{"compound": "ordered WS₀.₇₅Te₁.₂₅", "space_group": "Pm, monoclinic", "system": "+1% uniaxial strain along [010]", "method": "r²SCAN+D3(BJ)", "lattice parameter along the a axis [Å]": 5.995, "unit-cell parameter b [Å]": 3.391, "c [Å]": 14.23, "ρ_calc [g/cc]": 8.467, "average nearest-neighbor distance [Å]": 2.578, "shortest W nearest-neighbour distance [Å]": 2.393}
{"compound": "Mn₃Pt intermetallic", "space_group": "P4̄m2, tetragonal", "system": "-0.75% biaxial strain in the (001) plane", "method": "DFT-PBEsol", "lattice parameter along the a axis [Å]": 3.633, "c [Å]": 3.784, "ρ_calc [g/cc]": 11.97, "average nearest-neighbor distance [Å]": 2.569, "shortest Mn nearest-neighbour distance [Å]": 2.569, "longest Mn bond length in the first coordination shell [Å]": 2.677}
{"compound": "ordered Ta₀.₅Nb₀.₅N", "space_group": "P6̄2m, hexagonal", "method": "DFT-PBE", "lattice parameter along the a axis [Å]": 5.119, "c [Å]": 5.783, "ρ_calc [g/cc]": 11.46, "average nearest-neighbor distance [Å]": 2.236}
{"compound": "tetragonal NbRu", "method": "DFT-PBEsol", "lattice parameter along the a axis [Å]": 3.028, "c [Å]": 3.367, "ρ_calc [g/cc]": 10.44, "average nearest-neighbor distance [Å]": 2.724, "minimum distance from Ru to any other atom [Å]": 2.724, "lab value": "a = 3.106 Å (β' martensite, tetragonal, intermediate-temperature phase)"}
{"compound": "MnFe₂Ni₉ intermetallic", "space_group": "Cmmm, orthorhombic", "method": "DFT-PBEsol", "lattice parameter along the a axis [Å]": 4.944, "unit-cell parameter b [Å]": 14.84, "c [Å]": 3.497, "ρ_calc [g/cc]": 8.997, "average nearest-neighbor distance [Å]": 2.456, "shortest Ni nearest-neighbour distance [Å]": 2.449}
{"compound": "Li2AuGe", "space_group": "F-43m", "system": "at 4.5 GPa", "method": "DFT-PBE", "lattice parameter along the a axis [Å]": 6.130, "ρ_calc [g/cc]": 8.175, "average nearest-neighbor distance [Å]": 2.654, "shortest Ge nearest-neighbour distance [Å]": 2.654, "longest Ge bond length in the first coordination shell [Å]": 2.654, "volumetric change [%]": -5.858, "lab value": "Li2AuGe (F-43m) at ambient pressure: a = 6.17 Å (diffraction)"}
{"compound": "Ag₂Cd intermetallic", "space_group": "Immm, orthorhombic", "system": "-1.2% biaxial strain in the (001) plane", "method": "DFT-PBE", "lattice parameter along the a axis [Å]": 3.011, "unit-cell parameter b [Å]": 4.092, "c [Å]": 9.095, "ρ_calc [g/cc]": 9.725, "average nearest-neighbor distance [Å]": 2.951, "shortest Cd nearest-neighbour distance [Å]": 2.965}
{"compound": "ordered Zr₀.₂₅Hf₀.₇₅O₂", "space_group": "P4̄m2, tetragonal", "method": "DFT-PBE", "lattice parameter along the a axis [Å]": 4.024, "c [Å]": 10.66, "ρ_calc [g/cc]": 7.260, "average nearest-neighbor distance [Å]": 2.077}
{"compound": "SnGe5Si2", "space_group": "Cm", "method": "DFT-PBE", "lattice parameter along the a axis [Å]": 8.200, "unit-cell parameter b [Å]": 8.193, "c [Å]": 7.072, "ρ_calc [g/cc]": 4.609, "average nearest-neighbor distance [Å]": 2.442, "lattice angle β of the conventional cell [degrees]": 125.3}
{"compound": "cubic perovskite LaTiO₃", "method": "DFT-PBE", "lattice parameter along the a axis [Å]": 3.955, "ρ_calc [g/cc]": 6.301, "average nearest-neighbor distance [Å]": 2.141, "lab value": "a = 3.92 Å (diffraction)"}
{"compound": "Bi₂O₂Se", "space_group": "I4/mmm, tetragonal", "method": "DFT-PBEsol", "lattice parameter along the a axis [Å]": 3.874, "c [Å]": 12.15, "ρ_calc [g/cc]": 9.632, "average nearest-neighbor distance [Å]": 2.504, "lab value": "a = 3.88, c = 12.16 Å (tetragonal layered)"}
{"compound": "Sc2InN3", "space_group": "P-3m1", "system": "+2.4% biaxial strain in the (0001) plane", "method": "DFT-PBE", "lattice parameter along the a axis [Å]": 3.325, "c [Å]": 7.756, "ρ_calc [g/cc]": 5.519, "average nearest-neighbor distance [Å]": 2.295, "shortest N nearest-neighbour distance [Å]": 2.276, "longest N bond length in the first coordination shell [Å]": 2.358}
{"compound": "cubic SrSnO₃", "space_group": "Pm3̄m, cubic", "system": "-2% uniaxial strain along [111]", "method": "DFT-PBE", "lattice parameter along the a axis [Å]": 4.100, "ρ_calc [g/cc]": 6.133, "average nearest-neighbor distance [Å]": 2.215, "shortest Sr nearest-neighbour distance [Å]": 2.874, "longest Sr bond length in the first coordination shell [Å]": 2.923, "avg. transverse strain εT [%]": 0.534, "lab value": "unstrained SrSnO3 (perovskite, Pnma): density 6.434 g/cm³ (from unit-cell volume)"}
{"compound": "WMo₃Se₂Te₆", "space_group": "Pm, monoclinic", "system": "+0.5% biaxial strain in the (001) plane", "method": "rev-vdW-DF2", "lattice parameter along the a axis [Å]": 6.045, "unit-cell parameter b [Å]": 3.495, "c [Å]": 13.85, "ρ_calc [g/cc]": 7.916, "average nearest-neighbor distance [Å]": 2.642, "shortest Se nearest-neighbour distance [Å]": 2.546}
{"compound": "SbBN₂", "space_group": "P3̄m1, trigonal", "system": "+4.5% uniaxial strain along [0001]", "method": "rev-vdW-DF2", "lattice parameter along the a axis [Å]": 2.860, "c [Å]": 16.56, "ρ_calc [g/cc]": 4.546, "average nearest-neighbor distance [Å]": 1.843, "shortest B nearest-neighbour distance [Å]": 1.651, "longest B bond length in the first coordination shell [Å]": 1.651}
{"compound": "yttrium scandium nitride YSc₄N₅", "space_group": "C2/m, monoclinic", "system": "-1% biaxial strain in the (001) plane", "method": "DFT-r2SCAN", "lattice parameter along the a axis [Å]": 10.66, "unit-cell parameter b [Å]": 3.213, "c [Å]": 7.977, "ρ_calc [g/cc]": 4.710, "average nearest-neighbor distance [Å]": 2.231, "shortest N nearest-neighbour distance [Å]": 2.213}
{"compound": "bismuth scandium oxide BiScO₃", "space_group": "P4mm, tetragonal", "method": "DFT-PBEsol", "lattice parameter along the a axis [Å]": 3.802, "c [Å]": 4.905, "ρ_calc [g/cc]": 7.071, "average nearest-neighbor distance [Å]": 2.053, "minimum distance from Bi to any other atom [Å]": 2.317}
{"compound": "ordered Sn₀.₁₈₇₅Si₀.₃₁₂₅Ge₀.₅", "space_group": "Pmm2, orthorhombic", "method": "DFT-PBE", "lattice parameter along the a axis [Å]": 4.113, "unit-cell parameter b [Å]": 8.235, "c [Å]": 11.70, "ρ_calc [g/cc]": 4.515, "average nearest-neighbor distance [Å]": 2.491}
{"compound": "ordered Ta₀.₅Nb₀.₅Si", "space_group": "R3̄m, rhombohedral", "system": "at 8 GPa", "method": "DFT-r2SCAN", "lattice parameter along the a axis [Å]": 3.578, "c [Å]": 17.49, "ρ_calc [g/cc]": 8.478, "average nearest-neighbor distance [Å]": 2.527, "shortest Si nearest-neighbour distance [Å]": 2.527, "longest Si bond length in the first coordination shell [Å]": 2.530}
{"compound": "manganese sulfide MnS", "space_group": "P6₃/mmc, hexagonal", "system": "-3.6% uniaxial strain along [0001]", "method": "DFT-PBE", "lattice parameter along the a axis [Å]": 3.574, "c [Å]": 5.717, "ρ_calc [g/cc]": 4.568, "average nearest-neighbor distance [Å]": 2.510, "shortest Mn nearest-neighbour distance [Å]": 2.510, "longest Mn bond length in the first coordination shell [Å]": 2.510, "lab value": "unstrained MnS (cubic, Fm-3m): density 3.99 g/cm³ (theoretical density)"}
{"compound": "indium gallium aluminum oxide In₂GaAlO₆", "space_group": "R3, rhombohedral", "system": "+0.8% biaxial strain in the (0001) plane", "method": "DFT-PBE", "lattice parameter along the a axis [Å]": 5.301, "c [Å]": 13.70, "ρ_calc [g/cc]": 6.310, "average nearest-neighbor distance [Å]": 1.983, "shortest Ga nearest-neighbour distance [Å]": 1.973, "longest Ga bond length in the first coordination shell [Å]": 2.146}
{"compound": "silver chromium telluride AgCrTe₂", "space_group": "R3m, rhombohedral", "system": "+3% biaxial strain in the (0001) plane", "method": "DFT-PBE", "lattice parameter along the a axis [Å]": 4.234, "c [Å]": 21.16, "ρ_calc [g/cc]": 6.295, "average nearest-neighbor distance [Å]": 2.766, "shortest Ag nearest-neighbour distance [Å]": 2.720, "longest Ag bond length in the first coordination shell [Å]": 3.007}
{"compound": "lanthanum yttrium aluminum oxide LaYAl₂O₆", "space_group": "R32, rhombohedral", "system": "+1.2% uniaxial strain along [0001]", "method": "DFT-PBEsol", "lattice parameter along the a axis [Å]": 5.309, "c [Å]": 13.03, "ρ_calc [g/cc]": 5.916, "average nearest-neighbor distance [Å]": 1.989, "shortest La nearest-neighbour distance [Å]": 2.390, "longest La bond length in the first coordination shell [Å]": 2.390}
{"compound": "CuSiSb2", "space_group": "P4/mmm", "system": "at 4 GPa", "method": "DFT-PBEsol", "lattice parameter along the a axis [Å]": 3.221, "c [Å]": 7.189, "ρ_calc [g/cc]": 7.460, "average nearest-neighbor distance [Å]": 2.875, "shortest Sb nearest-neighbour distance [Å]": 2.848, "longest Sb bond length in the first coordination shell [Å]": 3.419}
{"compound": "niobium platinum selenide NbPtSe₄", "space_group": "P2/m, monoclinic", "system": "at 6 GPa", "method": "PBE+D3(BJ)", "lattice parameter along the a axis [Å]": 5.390, "unit-cell parameter b [Å]": 3.556, "c [Å]": 6.047, "ρ_calc [g/cc]": 8.654, "average nearest-neighbor distance [Å]": 2.535}
{"compound": "MoSTe", "system": "free-standing 2D crystal", "method": "DFT-PBE", "lattice parameter along the a axis [Å]": 3.370, "average nearest-neighbor distance [Å]": 2.535, "thickness between the outermost atoms [Å]": 3.384, "shortest Mo nearest-neighbour distance [Å]": 2.438, "longest Mo bond length in the first coordination shell [Å]": 2.730}
{"compound": "Fe2Co3Ni3", "space_group": "P4mm", "system": "+1.5% biaxial strain in the (001) plane", "method": "DFT-PBEsol", "lattice parameter along the a axis [Å]": 3.539, "c [Å]": 6.834, "ρ_calc [g/cc]": 9.012, "average nearest-neighbor distance [Å]": 2.450, "shortest Ni nearest-neighbour distance [Å]": 2.457, "longest Ni bond length in the first coordination shell [Å]": 2.503}
{"compound": "tantalum niobium oxide TaNbO₅", "space_group": "Cmcm, orthorhombic", "method": "DFT-PBE", "lattice parameter along the a axis [Å]": 7.462, "unit-cell parameter b [Å]": 9.632, "c [Å]": 7.466, "ρ_calc [g/cc]": 4.380, "average nearest-neighbor distance [Å]": 1.916, "shortest Ta nearest-neighbour distance [Å]": 1.893}
{"compound": "Ge2Sc2Te5", "space_group": "P-3m1", "system": "-1% biaxial strain in the (0001) plane", "method": "rev-vdW-DF2", "lattice parameter along the a axis [Å]": 4.129, "c [Å]": 17.18, "ρ_calc [g/cc]": 5.716, "average nearest-neighbor distance [Å]": 2.906, "shortest Ge nearest-neighbour distance [Å]": 2.952, "longest Ge bond length in the first coordination shell [Å]": 2.979}
{"compound": "rubidium potassium vanadium oxide Rb₂K₂V₂O₅", "space_group": "P2₁/c, monoclinic", "method": "PBE+U", "lattice parameter along the a axis [Å]": 6.725, "unit-cell parameter b [Å]": 6.140, "c [Å]": 10.38, "lattice angle β of the conventional cell [degrees]": 104.6}
{"compound": "indium gallium aluminum nitride InGaAlN₃", "space_group": "Cc, monoclinic", "system": "+1.6% uniaxial strain along [010]", "method": "DFT-PBE", "lattice parameter along the a axis [Å]": 9.884, "unit-cell parameter b [Å]": 5.811, "c [Å]": 5.312, "ρ_calc [g/cc]": 5.521, "average nearest-neighbor distance [Å]": 1.967, "shortest Ga nearest-neighbour distance [Å]": 1.978}
{"compound": "Pd₂Cu intermetallic", "space_group": "Cmcm, orthorhombic", "system": "at 8 GPa", "method": "DFT-PBEsol", "lattice parameter along the a axis [Å]": 3.674, "unit-cell parameter b [Å]": 11.32, "c [Å]": 3.770, "ρ_calc [g/cc]": 11.71, "average nearest-neighbor distance [Å]": 2.604, "⟨d⟩ from the Cu site to its 12 NNs [Å]": 2.637}